Simulation summary

## Ag2CuSn (Pm)
GGA-PBE results
atomic volume: 17.9 Å³ per atom

## ZrSi2O6 (C2)
SevenNet-0 (machine-learned potential) results
atomic volume: 17.0 Å³ per atom

## In3GaP3Sb (Pm)
DFT-LDA results
atomic volume: 25.6 Å³ per atom

## B2 AlIr
r2SCAN meta-GGA results
atomic volume: 13.4 Å³ per atom

## GaInO3 (Cm), -0.8% axial strain in the [001] direction
GGA-PBEsol results
atomic volume: 12.0 Å³ per atom
experiment: unstrained GaInO3 (P63/mmc): volume = 11.42 Å³/atom (diffraction)

## Ni7Si4 (P-6m2), biaxially strained by -1.5% in the (0001) plane
PET-OMat-S (machine-learned potential) results
atomic volume: 11.3 Å³ per atom

## ordered Sn0.125Si0.875 (P-43m), biaxially strained by -0.5% in the (001) plane
optB88-vdW results
atomic volume: 22.0 Å³ per atom

## SiH (P-3m1), -2% biaxial strain in the (0001) plane
DFT-LDA results
atomic volume: 14.6 Å³ per atom
experiment: unstrained SiH (P-3m1): volume = 17.15 Å³/atom (diffraction)

## GaB3P4 (Cm)
GFN1-xTB (tight binding) results
atomic volume: 14.5 Å³ per atom

## Cs2CuYCl6 (Fm-3m)
PET-MAD-S 1.6 (machine-learned potential) results
atomic volume: 28.1 Å³ per atom

## PbMgO2 (P4/nmm)
GGA-PBE results
atomic volume: 15.4 Å³ per atom

## ordered V5Sn1.5Si1.5 (P-62m), biaxially strained by -1.2% in the (10-10) plane
r2SCAN meta-GGA results
atomic volume: 14.7 Å³ per atom

## TiCaO2Se (Amm2), at 10 GPa
PET-OMat-S+D3(BJ) (machine-learned potential) results
atomic volume: 14.6 Å³ per atom

## SnTiS2Se2 (Cm), -1.2% axial strain in the [100] direction
GGA-PBE results
atomic volume: 24.1 Å³ per atom

## Ti2HfSrBa2O9 (Cmmm), biaxially strained by -1% in the (001) plane
MACE-MPA-0 (machine-learned potential) results
atomic volume: 13.3 Å³ per atom

## SiO2 (P213)
non-SCC DFTB (tight binding) results
atomic volume: 14.1 Å³ per atom
experiment: volume = 15.29 Å³/atom (diffraction)

## NbNi9Ga2 (P4/mmm)
PET-OMat-S (machine-learned potential) results
atomic volume: 11.7 Å³ per atom

## WS2 (P63/mmc), +3% axial strain in the [11-20] direction
PET-MAD-S 1.6+D3(BJ) (machine-learned potential) results
atomic volume: 18.3 Å³ per atom
experiment: unstrained WS2 (P63/mmc): volume = 17.68 Å³/atom (diffraction)

## Zn2CdMgO4 (P4mm)
PET-OMat-S (machine-learned potential) results
remark: doubtful: it relaxed to a cell whose proportions differ from the given one's by over 8%
atomic volume: 16.3 Å³ per atom

## GdBi (Fm-3m)
PET-OMat-S (machine-learned potential) results
atomic volume: 33.1 Å³ per atom

## BaYO3 (Imma)
GGA-PBE results
atomic volume: 17.1 Å³ per atom

## GeGaSbTe4 (I-4m2)
PET-OMat-S (machine-learned potential) results
atomic volume: 30.9 Å³ per atom

## Zn3Cd2Se2Te3 (Cm)
revPBE results
atomic volume: 30.2 Å³ per atom

## 8H-ZnS (P63mc), at 8 GPa
Stillinger-Weber (force field) results
atomic volume: 18.6 Å³ per atom
experiment: ZnS (8-layer polytype, P63mc) at ambient pressure: volume = 19.71 Å³/atom (diffraction)

## Al4CuMgO8 (F-43m)
GGA-PBEsol results
atomic volume: 9.5 Å³ per atom

## ZrNbN2 (Amm2)
GGA-PBEsol results
atomic volume: 11.0 Å³ per atom

## InLi3 (Fm-3m)
PBE+D3(BJ) results
atomic volume: 16.9 Å³ per atom

## SnTiCa2O6 (Pmm2)
SevenNet-l3i5 (machine-learned potential) results
atomic volume: 13.0 Å³ per atom

## ordered Ge0.5Si0.5O2 (P63), biaxially strained by -0.5% in the (0001) plane
rigid-ion Morse (force field) results
remark: doubtful
atomic volume: 18.7 Å³ per atom

## Y2Fe5Ni5 (Amm2), +2% biaxial strain in the (001) plane
GGA-PBE results
atomic volume: 14.5 Å³ per atom

## TlNaSe2 (I-4m2)
r2SCAN meta-GGA results
atomic volume: 26.2 Å³ per atom

## rock-salt RbH (Fm-3m), +1.5% biaxial strain in the (001) plane
GGA-PBE results
atomic volume: 28.4 Å³ per atom
experiment: unstrained RbH (Fm-3m): volume = 27.50 Å³/atom (diffraction)